At the DFT (r2SCAN) level, RhPdZnAl (P4mm, No. 99) shows a mean atomic volume of 13.6 Å³/atom. According to r²SCAN+SOC, the (100) TiGeO4 surface (I-4m2, No. 119) (7.4-Å-thick slab) has a valence band maximum below the vacuum level of 7.61 eV. At the hybrid DFT (HSE06) level, the Mg_Cd defect in chalcopyrite cadmium tin arsenide (1/8 substitution) shows a theoretical maximum gap around the Fermi energy of 0.353 eV and a theoretical energy of the lowest unoccupied state relative to the highest occupied state of 0.353 eV. As measured, undoped CdSnAs2 (chalcopyrite, I-42d) has a band gap of 0.26 eV. According to BEEF-vdW, Y2CdGe2 (P4/mbm, No. 127) has a density of states N(E) averaged over approximately EF ± 0.4 eV of 0.324 states/eV per atom. At the SevenNet-0 (machine-learned potential) level, CrAlF6 (R-3, No. 148) (remark: without LO-TO splitting) shows a highest optical phonon frequency at Γ of 616 cm-1. According to PET-OMat-S (machine-learned potential), SnZn2HgS4 (P-42m) (remark: doubtful: the cell and its end members may not have kept one structure) has a ΔH_mix relative to SnHg3S4 (P-43m) and SnZn3S4 (P-43m) of -4.704 meV per atom. At the hybrid DFT (HSE06) level, the Sn_Si defect (site 2 of 2) in HfSiC2 (P6_3mc, No. 186) (1/12 substitution) (remark: doubtful: it includes the strain energy of another functional's geometry) shows a substitutional energy of 1.18 eV. At the vdW-DF3-opt1 level, La3Rh2Ga3 (P-62m, No. 189) shows a formation energy of -0.67 eV per atom. At the DFT-PBEsol level, the Cd_In defect in ordered In0.5Ga0.5As0.5Sb0.5 (P3m1, No. 156) (1/9 substitution) shows a substitutional energy of 0.49 eV. At the r²SCAN+SOC level, the H_i^{0} defect in Y5SbBi4 (Immm, No. 71) (30-atom cell, chemical potentials of the pure elements) (remark: doubtful: it includes the strain energy of another functional's geometry) shows a defect formation energy of 0.85 eV. At the SevenNet-l3i5+D3(BJ) (machine-learned potential) level, the (110) surface of ceria (CeO2) (9.5-Å-thick slab) shows a specific surface energy of 1.37 J/m2. Experiment gives CeO2 (Fm-3m) a mean surface energy of 0.86 J/m² (surface enthalpy, hydrated surface, averaged over facets, calorimetry on nanoparticles). According to hybrid DFT (HSE06), the (001) surface of Hf2CrN3 (Immm) (4.6 Å film) (remark: doubtful: it includes the strain energy of another functional's geometry) has a specific surface energy of 3.15 J/m2. According to mBEEF, the (10-11) SrRu2O6 surface (P6_3/mcm, No. 193) (4.1-Å-thick slab) has a theoretical min. direct gap of 0.160 eV. Experiment gives bulk SrRu2O6 (P-31m) a band gap of 0.4 eV (single crystal, 10 K, Ru L3 RIXS). According to r²SCAN+rVV10+SOC, the Bi_Se defect (site 3 of 7) in TiMo3Se7Te (P1, No. 1) (1/14 substitution) has a density of states N(E) averaged over approximately EF ± 0.4 eV of 0.470 states/eV per atom. According to PET-OMAD-S (machine-learned potential), the Ge_Te^{0} defect (site 2 of 2) in Sc8Ge3BiTe4 (R-3m, No. 166) (32-atom cell, chemical potentials of the pure elements) has a defect formation energy of 1.96 eV. At the DFT-PBEsol level, the (010) surface of SrTa2O6 (strontium metatantalate) (C2/m, No. 12) (3.9-Å-thick slab) shows an EA of 3.74 eV.